Calculated properties

## rock-salt LiCl (Fm-3m), (110) surface, 5.4 Å film
PBEsol results
theoretical minimum vertical band gap: 4.681 eV
lab value: bulk LiCl (NaCl structure, Fm-3m): band gap 9.4 eV

## GePtS2Se2 (P2/m), sheet, 1 layer
r2SCAN+rVV10 results
theoretical minimum vertical band gap: 1.550 eV

## (010)-oriented Al3AsSb2 surface (Imm2), slab thickness = 19.1 Å
PBEsol results
ionization potential: 4.9 eV

## MoPBr (P63mc), sheet, 1 layer
HSE03 results
remark: doubtful: the step to a band edge, which was taken from another method's bands, may not hold here
ionization potential: 6.5 eV

## (11-20)-oriented trigonal LiNbO3 surface, slab thickness = 5.1 Å
PBEsol results
CBM depth below vacuum: 3.1 eV
lab value: LiNbO3 (R3c): electron affinity 1.5 eV

## Sn2SiGeO8 (Pmmm)
PBEsol+D3(BJ) results
cell volume per atom: 11 Å³/atom

## Ca2ZrRuO6 (I4/m)
PBEsol results
magnetic moment: 0.2 μB per atom

## BeCoNiGe (F-43m)
PBEsol results
density of electronic states g(E) within roughly 0.2 eV on either side of the Fermi level: 0.623 states/eV per atom
⟨v_F⟩: 3.836 10⁵ m/s
spin polarisation near the Fermi level: -19.25 %
largest on-site spin moment: 0.514 μB

## NbZrO4 (P-4m2), -2.4% biaxial strain in the (001) plane
PBE results
remark: doubtful
density of electronic states g(E) within roughly 0.4 eV on either side of the Fermi level: 0.531 states/eV per atom

## Ga2NP (P3m1), (11-20) surface, 7.0 Å film
PET-OMAD-S (machine-learned potential) results
surface energy: 0.5 J m-2

## (010)-oriented ordered Mg0.25Zn0.75O surface (Amm2), slab thickness = 11.9 Å
PBEsol results
remark: doubtful: the gap is so narrow that the bands may be crossed or inverted
theoretical E_gap: 0.1 eV
lab value: Mg0.25Zn0.75O (alloy, P63mc): band gap 3.83 eV (film, optical absorption)

## AlSb (I-4m2)
PBE results
density of electronic states g(E) within roughly 0.2 eV on either side of the Fermi level: 0.398 states/eV per atom
⟨v_F⟩: 11.39 10⁵ m/s

## (10-10)-oriented AlN surface, slab thickness = 8.1 Å
PET-OMAD-S (machine-learned potential) results
surface energy: 2.2 J m-2

## (110)-oriented Y2Sc2InN5 surface (I4/mmm), slab thickness = 9.5 Å
PBE results
average nearest-neighbor distance ⟨d_NN⟩: 2.253 Å
vertical distance between the film's topmost and bottommost nuclei: 7.224 Å
shortest interatomic distance d_min: 2.164 Å

## ordered GaSe0.5S0.5 (R3m), isolated sheet, layer count 3
HSE06@PBE results
remark: doubtful
CBM depth below vacuum: 3.5 eV

## ZrVS4 (P-6m2), As substituting for S (next to 3 Zr), under +1% of biaxial strain in the (0001) plane, 1 in 16
LDA results
remark: doubtful: it includes the strain energy of another functional's geometry
substitutional energy: 2.5 eV

## Ba2NbTiO6 (P4/mmm), P-for-O substitution (P_O) (next to 2 Ti), on 1 of 24 sublattice sites
PBEsol results
density of electronic states g(E) within roughly 0.4 eV on either side of the Fermi level: 0.188 states/eV per atom

## Ba2Ag2CS (P-6m2), As substituting for C, 1 in 4
PBEsol results
substitutional energy: -4.2 eV

## Mo4BCP2 (P-3m1), Cl-for-P substitution (Cl_P), on 1 of 8 sublattice sites
PBE results
a: 3.232 Å
unit-cell parameter c: 11.51 Å
average nearest-neighbor distance at the 6-coordinate dopant site: 2.742 Å
ΔV_atom/V_atom: 1.484 %

## (010)-oriented NbW2Mo2 surface (Fmm2), slab thickness = 9.0 Å
PBEsol results
theoretical E_gap: 0.0 eV

## IrCoGeSi (P21), (001) surface, 9.6 Å film
r2SCAN results
E_vac − E_F: 4.8 eV

## (001)-oriented HfNbN2 surface (Pmmn), slab thickness = 10.5 Å
optB88-vdW results
remark: doubtful: it includes the strain energy of another functional's geometry
surface energy: 2.5 J m-2

## Sc2O3 (R-3c), (0001) surface, 9.4 Å film
PBEsol results
ionization potential: 8.1 eV

## ordered Sc0.75In0.25N (R-3m), neutral In vacancy defect (Vac_In), calculated in a cell of 32 atoms
PBEsol results
theoretical maximum gap around the Fermi energy: 0.870 eV
theoretical electronic gap between occupied and empty levels: 0.000 eV